Computed values

crystal  space group  experiment  theory  result
Ti2Pd5Ag4Pb  P4/mmm  -  DFT (r2SCAN)  energy of formation -0.24 eV/atom
Sc3CdN  Pm-3m, no. 221  -  DFT (r2SCAN)  net moment 0.00 μB/atom
CdI2-type MgCl2  -  MgCl2 (R-3m): formation enthalpy = -641.83 kJ/mol (298 K)  r2SCAN+rVV10  energy of formation -2.23 eV/atom
(001) ErSF surface  P4/nmm, no. 129  -  DFT (r2SCAN)  surface energy 0.52 J/m2
ScInS3  Cmc2_1, no. 36  -  hybrid DFT (HSE06)  calculated band gap 2.98 eV
GaAsO4  C2221  GaAsO4 (P3121): volume = 13.61 Å³/atom (173 K, diffraction)  r2SCAN+rVV10  volume 14.0 Å³/atom
Y4Ga2N  I4/mmm, no. 139  -  r2SCAN+rVV10  energy of formation -0.96 eV/atom
SrY15Si16  Cmm2, no. 35  -  DFT (r2SCAN)  energy of formation -0.86 eV/atom
Na3LuF6  R3, no. 146  -  DFT (r2SCAN)  density 4.22 g/cm³; energy above competing phases 42 meV/atom; cohesive energy 4.78 eV/atom
Ti2Be2Ga  P4/mbm, no. 127  -  DFT (r2SCAN)  shear modulus 110 GPa; Young's modulus 258 GPa
Cu2GeTe3  Imm2, no. 44  Cu2GeTe3 (tetragonal): density = 5.95 g/cm³ (experimental, not X-ray)  r2SCAN+rVV10  density 6.11 g/cm³; energy above competing phases 15 meV/atom; cohesive energy 3.40 eV/atom; states at Fermi level 0.16 per eV per atom
scheelite-type BaMoO4  I41/a  -  TASK  calculated excess of the least direct gap over the band gap in TASK 0.00 eV